Calculated properties

Within PBE, cassiterite (tin dioxide) (biaxially strained by +1.5% in the (001) plane) is found to have a me* of 0.18 m_0. Measurements on unstrained SnO2 (P42/mnm) find an electron mass of 0.3 m_e (density-of-states).

orthorhombic disilicon dinitride oxide (space group #36) (at p = 4 GPa) was studied in r2SCAN, where its me* equals 0.46 m_0.

Within PBE, cubic barium fluoride (space group #225) is found to have a me* of 0.49 m_0.

alpha-B (space group R-3m) (-0.8% biaxial strain in the (10-10) plane) was studied in r2SCAN (remark: doubtful), where its me* equals 0.70 m_0. When unstrained B (β-rhombohedral, R-3m) is measured, the electron mass is 4.5 m_e.

Within LDA, zinc-blende BP (space group F-43m) is found to have a me* of 0.30 m_0. When BP (F-43m) is measured, the electron mass is 0.67 m_e (zincblende, 300 K).

tetragonal Al3AsSb2 (space group #119) was studied in PW91, where its me* equals 0.10 m_0.

Within AM05, B4 zinc oxide (biaxially strained by +1% in the (0001) plane) is found to have a me* of 0.15 m_0. Experimentally, unstrained ZnO (wurtzite, P63mc) has an electron mass of 0.27 m_e.

rhombohedral ordered CuIn0.5Ga0.5O2 (space group #166) was studied in LDA, where its me* equals 0.46 m_0.

Within LDA, wurtzite AlN (space group P63mc) (-1% biaxial strain in the (0001) plane) is found to have a me* of 0.32 m_0.

Within PBEsol, AlBP2 (space group P3m1) (+0.5% biaxial strain in the (11-20) plane) (remark: doubtful: the gap is so narrow that the bands may be inverted) is found to have a me* of 0.28 m_0.

tetragonal AlB2N3 (space group #119) (biaxially strained by +0.5% in the (100) plane) was studied in GLLB-SC, where its me* equals 0.46 m_0.

trigonal ordered Ge0.25Si0.75 (space group #156) ([0001] axis strained by -1.5%, remaining dimensions unchanged) was studied in PBEsol (remark: doubtful: the gap is so narrow that the bands may be inverted), where its me* equals 0.27 m_0.

Within rev-vdW-DF2, rock-salt magnesium oxide is found to have a me* of 0.34 m_0.

NaTlO2 (space group R-3m) was studied in r2SCAN+rVV10, where its me* equals 0.25 m_0.

Within LDA, rhombohedral CsO3Cl (space group #160) (constrained to the RbO3Cl lattice) is found to have a me* of 1.30 m_0.

InAl2P2As (space group I-4m2) was studied in PBEsol (remark: doubtful), where its me* equals 0.33 m_0.

zinc-blende ZnTe (biaxially strained by +1% in the (001) plane) was studied in LDA, where its me* equals 0.08 m_0. As measured, unstrained ZnTe (F-43m) has an electron mass of 0.13 m_e.

rhombohedral ordered Al0.5In0.5N (space group #166) was studied in PBE, where its me* equals 0.19 m_0.

tetragonal Al3P2Sb (space group #119) (biaxially strained by +1.6% in the (001) plane) was studied in GLLB-SC, where its me* equals 0.37 m_0.

tetragonal ordered AlAs0.5Sb0.5 (space group #115) (biaxially strained by -0.75% in the (001) plane) was studied in r2SCAN, where its me* equals 0.19 m_0.

wurtzite zinc sulphide (uniaxial strain ∥ [0001]: -1%) was studied in PBE, where its me* equals 0.17 m_0. When unstrained ZnS (P63mc) is measured, the electron mass is 0.28 m_e (experimental value quoted from Madelung's 1992 compilation).

Within mBJ, zinc-blende ZnSe (space group #216) (biaxially strained by +1.5% in the (001) plane) is found to have a me* of 0.19 m_0. Experimentally, unstrained ZnSe (F-43m) has an electron mass of 0.13 m_e.

Within r2SCAN, cubic ordered Mg2Si0.25Ge0.75 (space group #221) is found to have a me* of 0.24 m_0.

rhombohedral AlBNAs (space group #160) was studied in LDA (remark: doubtful: the gap is so narrow that the bands may be inverted), where its me* equals 0.34 m_0.